Calculated properties

According to r²SCAN, FrRbHfF$_6$ [P6$_3$mc] has a r2SCAN electronic dielectric constant of 2.15.
According to r²SCAN, NaAl(SO$_4$)$_2$ [C2] has a volume per atom of 16.2 Å^3/atom.
According to r²SCAN, SrCaSn [F$\bar{4}$3m] has a volume per atom of 39.3 Å^3/atom. When SrCaSn (Pnma) is measured, the volume is 35.12 Å³/atom (diffraction).
At the r²SCAN+rVV10 level, PaF$_5$ [I422] shows a magnetic moment per atom of 0.00 μ_B/atom.
At the r²SCAN+U level, monoclinic MnAgF3 [C2/m] shows a volume per atom of 14.0 Å^3/atom.
According to PBE, SbOF [P2/c] has a magnetic moment per atom of 0.00 μ_B/atom.
According to r²SCAN, rocksalt ErS has a volume per atom of 20.1 Å^3/atom. When it is measured, the volume is 20.15 Å³/atom (diffraction).
At the HSE06 level, AgAuF$_4$ [I4/mcm] shows a calculated electronic band gap of 3.47 eV.
At the HSE06 level, RbAgS [P$\bar{6}$m2] shows a calculated direct band gap of 1.41 eV.
According to r²SCAN, Ra$_2$ScNbO$_6$ [I4/mmm] has an E$_{form}$ of -3.32 eV/atom.
At the r²SCAN+rVV10 level, Cs$_2$BeMn$_2$Se$_4$ [P4$_2$/nnm] shows an E$_{form}$ of -1.17 eV/atom.
According to r²SCAN+U, CaFeMo$_2$O$_8$ [P2] has an E$_{form}$ of -2.20 eV/atom.